TiVSi4 (P2/c), (001) surface, 4.1 Å film
functional: r²SCAN+rVV10
work function Φ: 3.9 eV

orthorhombic ZnMgF4 (Cmmm, #65), neutral Mg-site vacancy (VMg), biaxial ε∥ = -2% on (001) ≡ {001}_tet, 24 atoms/cell, μi from the pure elements
functional: WC
remark: doubtful: it includes the strain energy of another functional's geometry
formation energy: 12.0 eV

LaNi2Si2 (I4/mmm), (100) surface, 8.2 Å film
functional: PBE
work function Φ: 3.7 eV

(11-20)-oriented trigonal B2NP surface (P3m1, #156), slab thickness = 8.7 Å
functional: HSE06@PBE
calculated smallest valence-to-conduction band gap at the same k-point: 1.769 eV

Hf5Zr2N7 (Immm), Ta substituting for Hf (site 3 of 3), 10% Ta
functional: LDA
electronic density of states near the Fermi level (within about 0.4 eV): 0.312 states/eV per atom

hcp La (P63/mmc), (10-10) surface, 12.7 Å film
functional: r2SCAN
remark: doubtful: it includes the strain energy of another functional's geometry
surface energy: 0.8 J/m^2

InTi2N MAX phase, Zn on the In site (ZnIn), doped with 25% zinc
functional: WC
electronic density of states near the Fermi level (within about 0.4 eV): 0.491 states/eV per atom

monoclinic Au3Pd2Sb2Si3 (P2/m, #10)
functional: PET-OMat-S (machine-learned potential)
ω_max(Γ) of the simulation cell: 318.6 cm⁻¹

Ti3C2F (P-4m2), N substituting for C, 25% N
functional: PBEsol
lattice constant a: 2.889 Å
unit-cell edge length c: 7.944 Å
average distance from the dopant site to its 6 nearest neighbors: 2.156 Å
relative change in mean atomic volume: -1.652 %

RbLaS2 (R-3m), neutral La vacancy, 28-atom cell, from the pure elements
functional: r2SCAN
remark: doubtful: it includes the strain energy of another functional's geometry
formation energy: 11.1 eV

monoclinic MoWO4Br4 (Pm, #6), 2D sheet, 2-layer slab
functional: rev-vdW-DF2
cleavage energy: 0.1 J/m^2

1T-HfS2, 2D sheet, 2-layer slab
functional: LAK
ionization potential (IP): 6.8 eV

SnPbSi2Ge4 (Cm)
functional: r2SCAN
K0: 62 GPa

trigonal SnSSe (P3m1, #156), As on the Se site (AsSe) (site 2 of 3), 1 in every 12 substituted
functional: PBE+D3(BJ)
ΔE_sub: 1.5 eV

Hf2ZrTiO8 (I-4), neutral Hf-on-Ti antisite, 48-atom cell, from the pure elements
functional: MACE-MPA-0 (machine-learned potential)
formation energy: -1.2 eV

rhombohedral WSSe (R3m, #160)
functional: LDA
calculated smallest valence-to-conduction band gap at the same k-point: 1.826 eV
measured: WSSe (alloy, P63/mmc): optical gap = 1.77 eV (1 layer, micro-photoluminescence peak)

(001)-oriented face-centered cubic Ag surface, slab thickness = 6.2 Å
functional: LDA
electronic density of states near the Fermi level (within about 0.2 eV): 0.366 states/eV per atom

trigonal CrTiSe2 (P-3m1, #164)
functional: PBE
Fermi-level density of states: 0.711 states/eV per atom
mean magnitude of the group velocity on the Fermi surface: 2.553 10⁵ m/s
spin polarisation of the electronic states near the Fermi level: -22.95 %
highest spin moment of any atom: 3.247 Bohr magnetons

hexagonal AuPt (P-6m2, #187)
functional: WC
electronic density of states near the Fermi level (within about 0.2 eV): 0.514 states/eV per atom
mean magnitude of the group velocity on the Fermi surface: 7.215 10⁵ m/s

HfTiSi2 (P21/m), (010) surface, 5.6 Å film
functional: PBE
surface energy: 1.8 J/m^2

hexagonal Co3Ge2 (P-6m2, #187), Si on the Ge site (SiGe) (8-fold site), 1 in every 12 substituted
functional: PBE
lattice constant a: 3.925 Å
unit-cell edge length c: 4.850 Å
average distance from the dopant site to its 8 nearest neighbors: 2.479 Å
relative change in mean atomic volume: -0.611 %

(010)-oriented orthorhombic MoWNb surface (Fmm2, #42), slab thickness = 6.8 Å
functional: PBEsol
calculated E_gap: 0.0 eV

tetragonal AlHf8Ge3 (P422, #89)
functional: PBEsol
density: 12.21 g cm⁻³
⟨dNN⟩: 2.743 Å
lattice constant a: 6.589 Å
unit-cell edge length c: 5.239 Å
average distance between Ge and its 10 nearest neighbours: 2.774 Å
average distance between Al and its 10 nearest neighbours: 2.787 Å

cubic ZnMgSc4S8 (F-43m, #216)
functional: PBEsol
K0: 79 GPa

rhombohedral Al3Ga2Sb5 (R3m, #160)
functional: PBE
average volume per atom: 30 A^3/atom

tetragonal TaSbO4F2 (I-42m, #121)
functional: LDA
calculated E_gap: 1.9 eV

hexagonal NbP (P-6m2, #187), Cr on the Nb site (CrNb), 12.5% Cr doping, +1.5% biaxial strain in the (0001) plane
functional: PBEsol
lattice constant a: 3.340 Å
unit-cell edge length c: 3.221 Å
average distance from the dopant site to its 6 nearest neighbors: 2.445 Å
relative change in mean atomic volume: -1.885 %

GeSb2SeTe3, neutral Ge on the Te site (GeTe) (next to 3 Ge and 3 Sb) in a sheet, relative to the pure elements, supercell of 28 atoms
functional: LDA
remark: doubtful: it includes the strain energy of another functional's geometry
formation energy: 1.3 eV

(11-20)-oriented trigonal CdMgSe2 surface (P3m1, #156), slab thickness = 4.3 Å
functional: PBE
electron affinity: 3.6 eV

monoclinic AlCl3 (C2/m, #12), 2D sheet, 2-layer slab
functional: HSE06@PBE
calculated smallest valence-to-conduction band gap at the same k-point: 6.926 eV

Na2AgIn3S6 (C2/m)
functional: PBEsol
remark: doubtful
CBM effective mass: 0.40 m₀

(110)-oriented B1 KCl surface, slab thickness = 15.8 Å
functional: HSE06
calculated smallest valence-to-conduction band gap at the same k-point: 5.548 eV
measured: bulk KCl (Fm-3m): band gap = 8.7 eV